Computed values

According to r²SCAN+rVV10, rhombohedral Sb$_2$SnTe$_4$ in R-3m, rhombohedral has a formation energy of -0.18 eV/atom. Experiment gives Sb2SnTe4 (R-3m) a formation enthalpy of -0.2126 eV/atom (powder, 298 K, EMF of concentration cells). According to DFT-r2SCAN, FeRu3Si4 in P4/mmm has a formation energy of -0.53 eV/atom. According to DFT-r2SCAN, ε-dititanium nitride in P4$_2$/mnm, tetragonal has a formation energy of -1.46 eV/atom. As measured, it has a formation enthalpy of -397.4 kJ/mol (handbook value quoted as experimental). At the r²SCAN+rVV10 level, tetragonal CsS$_3$TeZr$_2$ in I4/mmm, tetragonal shows a formation energy of -1.60 eV/atom. At the r²SCAN+rVV10 level, hexagonal YbCuBi intermetallic in P6$_3$mc, hexagonal shows a formation energy of -0.57 eV/atom. According to DFT-r2SCAN, hexagonal titanium tungsten boride (TiWB$_4$) in P6/mmm, hexagonal has a formation energy of -0.62 eV/atom. At the DFT-r2SCAN level, Li4TeO5 in P-1 shows a formation energy of -1.91 eV/atom. According to DFT-r2SCAN, cubic zirconium iridium antimonide (ZrIrSb) in F-43m, cubic (ISPIN = 1) has a formation energy of -1.11 eV/atom. According to DFT-r2SCAN, inverse perovskite Ba3PbO in Pm-3m has a formation energy of -1.61 eV/atom. At the DFT-r2SCAN level, orthorhombic LaIrGa intermetallic in Pnma, orthorhombic shows a formation energy of -0.86 eV/atom. At the r²SCAN+rVV10 level, CoBrCl in P2221 shows a formation energy of -0.80 eV/atom. At the DFT-r2SCAN level, CdAl2Se4 in Fd-3m shows a formation energy of -0.92 eV/atom. According to DFT-r2SCAN, CoAcO3 in Pm-3m (no spin) has a formation energy of -2.51 eV/atom. According to DFT-PBEsol, orthorhombic SrAl$_6$ intermetallic in Cmmm, orthorhombic has a formation energy of -0.09 eV/atom. At the DFT-r2SCAN level, cubic barium yttrium sulfide (BaYS$_2$) in Fd-3m, cubic shows a formation energy of -2.32 eV/atom. At the DFT-r2SCAN level, monoclinic praseodymium iron silicide (PrFeSi$_2$) in P2$_1$/m, monoclinic shows a formation energy of -0.58 eV/atom.